HSE06 hybrid DFT gives the (100) surface of RbSrSb [P4/nmm] (14.0 Å film) a calculated smallest direct gap of 1.370 eV.
HSE06 hybrid DFT predicts that a film, in (010) orientation, of SrTa2O6 (slab thickness of about 8 Å, indexed in the ordered cell, Ta atoms nearest the surface replaced with Sb) has a calculated smallest direct gap of 4.186 eV.
r2SCAN+rVV10 gives a sheet of Mo2S2SeTe [C2/m] (2 layers) a calculated smallest direct gap of 1.445 eV.
HISS gives the (11-20) surface of YAgS2 [P3m1] (6.0 Å film) a calculated smallest direct gap of 3.590 eV.
N12 predicts that Bi3InSe6 [P2_1/m] has a calculated smallest direct gap of 0.657 eV.
WC gives the (1 0 0) face of RbMgBi [P4/nmm] (4.9 Å slab) a calculated smallest direct gap of 0.790 eV.
HSE06 hybrid DFT gives RbCu2I3 [Pnma] a calculated smallest direct gap of 3.412 eV.
HSE06 hybrid DFT predicts that Cs2LaAgI6 [P-3m1] has a calculated smallest direct gap of 3.462 eV.
HSE12 predicts that AgCuIn2Se2Te2 [C2] has a calculated smallest direct gap of 1.120 eV.
sX-LDA gives a 2D sheet of W2Se3Te [P2/m] (number of layers: 1) a calculated smallest direct gap of 1.628 eV.
When bulk HfO2 (monoclinic, P21/c) is measured, the smallest direct gap is 5.61 eV (powder, 300 K, diffuse reflectance). HSE12s gives the (100) surface of HfO2 [Pmn21] (3.4 Å film) a calculated smallest direct gap of 5.896 eV.
Experimentally, GaTe0.5Se0.5 (alloy, monoclinic, C2/m) has a band gap of 1.8 eV (nanostructure, photoluminescence). DFT-LDA gives a sheet of Ga2TeSe [P3m1] (2 layers) a calculated smallest direct gap of 0.927 eV.
HISS predicts that the (11-20) face of RbNaPb2As2 [P3m1] (6.4 Å slab) has a calculated smallest direct gap of 0.757 eV.
DFT (PBEsol) gives the (11-20) face of CaAg2S2 [P-3m1] (10.3 Å slab) a calculated smallest direct gap of 0.942 eV.
HSE03+SOC gives the (11-20) face of CaCuSb [P6_3/mmc] (6.6 Å slab) a calculated smallest direct gap of 0.959 eV.
HSE06+D3 gives a 2D sheet of H3CdSI3 [P1] (4-layer stack) a calculated smallest direct gap of 2.051 eV.